At the LDA level, In2AlGaAs2Sb2 in #6 shows a volume per atom of 27.7 Å3/atom.
According to r2SCAN, Mg3Mn2HgS6 in #156 (remark: not the ground state) has a volume per atom of 23.1 Å3/atom.
At the r2SCAN+D3(BJ)-ATM level, TlAlPAs in #160 shows a volume per atom of 24.8 Å3/atom.
At the r2SCAN level, In4AlP5 in I-4m2 shows a volume per atom of 24.6 Å3/atom.
According to TM, K2ZnS2 in #72 has a volume per atom of 25.5 Å3/atom.
According to PET-MAD-S 1.6 (machine-learned potential), SrMgAl4 in #191 (+2% uniaxial strain along [11-20]) has a volume per atom of 22.6 Å3/atom.
At the HSE06+D3(BJ) level, AsS2 in #4 shows a volume per atom of 21.0 Å3/atom.
At the MS0 level, Au3Al in #194 shows a volume per atom of 16.1 Å3/atom.
According to r2SCAN, CsYLuF7 in #38 has a volume per atom of 17.3 Å3/atom.
At the PBEsol+D3 level, B1 AlN (-3% biaxial strain in the (110) plane) shows a volume per atom of 7.8 Å3/atom. Experimentally, unstrained AlN (P63mc) has a volume of 10.43 Å³/atom (diffraction).
According to GFN1-xTB (tight binding), SnGe2Si5 in P-42m (-1% uniaxial strain along [001]) has a volume per atom of 23.5 Å3/atom.
According to vdW-DF, VCu in #51 has a volume per atom of 13.1 Å3/atom.
According to PBEsol, TaNb2Mo2Rh in #107 (at 8 GPa) has a volume per atom of 15.6 Å3/atom.
According to PET-OMat-S (machine-learned potential), cubic perovskite BaMoO3 in #221 (+1% uniaxial strain along [001]) has a volume per atom of 14.2 Å3/atom.
At the SevenNet-0 (machine-learned potential) level, YAgP in #187 shows a volume per atom of 20.6 Å3/atom.
At the MACE-MPA-0 (machine-learned potential) level, Pd3Au2Sn in #10 shows a volume per atom of 17.1 Å3/atom.
At the LDA level, LiSeS7 in #8 shows a volume per atom of 19.5 Å3/atom.
At the r2SCAN level, ilmenite CoMnO3 shows a volume per atom of 9.5 Å3/atom.
At the r2SCAN+rVV10 level, Sc3CuAl2 in #123 shows a volume per atom of 18.4 Å3/atom.
At the PBEsol+D3 level, Mg2AlGa3O8 in #166 shows a volume per atom of 10.3 Å3/atom.
At the SevenNet-l3i5 (machine-learned potential) level, RbCsHg2As2 in #164 shows a volume per atom of 35.3 Å3/atom.
According to r2SCAN, MgAl2Te4 in #111 has a volume per atom of 32.7 Å3/atom.
According to HISS, La6InPb3 in #25 (remark: doubtful: it relaxed to a cell whose proportions differ from the given one's by over 8%) has a volume per atom of 34.6 Å3/atom.
At the HSE06 level, Rh5Pb3 in #65 shows a volume per atom of 16.9 Å3/atom.